Computed values

Task: estimate the PET-OMAD-S (machine-learned potential) result for MgIn2GeN4 (I-42m) (-1% biaxial strain in the (100) plane).
Answer: cell volume per atom 13.5 Å3/atom

Task: estimate the r²SCAN result for perovskite YScO3.
Answer: cell volume per atom 12.2 Å3/atom

Task: estimate the MACE-MPA-0 (machine-learned potential) result for Ruddlesden–Popper Sr3Ti2O7.
Answer: cell volume per atom 13.3 Å3/atom
Experiment gives Sr3Ti2O7 (I4/mmm) a volume of 12.92 Å³/atom (diffraction).

Task: estimate the r2SCAN+SOC result for Ta5Nb (Cmmm, No. 65).
Answer: cell volume per atom 18.0 Å3/atom

Q: What does AM05 give for LaIr2SiAs (I4mm, No. 107)?
A: The cell volume per atom is 17.5 Å3/atom.

Q: What does HSE06 give for Hf6NiGe2 (P-62m, No. 189)?
A: The cell volume per atom is 19.1 Å3/atom.

Task: estimate the r2SCAN+D3(BJ) result for ordered IrPTe0.75S0.25 (R3, No. 146) ((0001) biaxial strain, ε = -3%).
Answer: cell volume per atom 16.9 Å3/atom

Q: What does BLYP give for NaTl2AlF6 (Fm-3m)?
A: The cell volume per atom is 15.8 Å3/atom.

Task: estimate the r2SCAN+D3(BJ) result for ordered CaOBr0.5Cl0.5 (C2/m, No. 12).
Answer: cell volume per atom 20.4 Å3/atom

Q: What does r²SCAN give for RbMgH3 (R-3m, No. 166)?
A: The cell volume per atom is 15.1 Å3/atom.

Task: estimate the PBEsol result for wurtzite HgTe (P63mc).
Answer: cell volume per atom 34.5 Å3/atom
Experimentally, HgTe (F-43m) has a volume of 33.70 Å³/atom (diffraction).

Task: estimate the PBEsol result for Zn2TiSe2S2 (Fmm2, No. 42).
Answer: cell volume per atom 22.6 Å3/atom

Q: What does r2SCAN+SOC give for NaLi2BiBr6 (R-3, No. 148) ((0001) biaxial strain, ε = +1.5%)?
A: The cell volume per atom is 29.8 Å3/atom.

Task: estimate the PET-MAD-S 1.6+D3(BJ) (machine-learned potential) result for BaSiCl5F (I4mm).
Answer: cell volume per atom 32.0 Å3/atom

Task: estimate the PBEsol result for TiWCu (P4/nmm, No. 129).
Answer: cell volume per atom 14.3 Å3/atom

Q: What does r²SCAN give for HfNi4Pt (F-43m, No. 216)?
A: The cell volume per atom is 12.5 Å3/atom.

Q: What does SCAN+rVV10 give for Al3As2Sb (Imm2, No. 44) ((010) biaxial strain, ε = +1.5%)?
A: The cell volume per atom is 25.3 Å3/atom.

Task: estimate the optB88-vdW result for In3P2N (Imm2, No. 44).
Answer: cell volume per atom 23.0 Å3/atom

Task: estimate the rVV10 result for MoBr6 (R-3, No. 148) (at 8 gigapascals).
Answer: cell volume per atom 23.7 Å3/atom

Q: What does PBEsol give for Y2Sc3In2N7 (R3m, No. 160) ((0001) biaxial strain, ε = -4.5%)?
A: The cell volume per atom is 11.6 Å3/atom.

Q: What does HSE06 give for Pd3Cu2Ge (Cmmm, No. 65) (-1% uniaxial strain parallel to [010])?
A: The cell volume per atom is 13.8 Å3/atom.

Q: What does WC give for V4InZnC2 (P-6m2)?
A: The cell volume per atom is 12.3 Å3/atom.

Task: estimate the PET-OMat-S (machine-learned potential) result for Zr2CN (Pmma, No. 51).
Answer: cell volume per atom 12.6 Å3/atom

Q: What does r2SCAN-L give for CuTiSn (P6_3mc, No. 186)?
A: The cell volume per atom is 17.0 Å3/atom.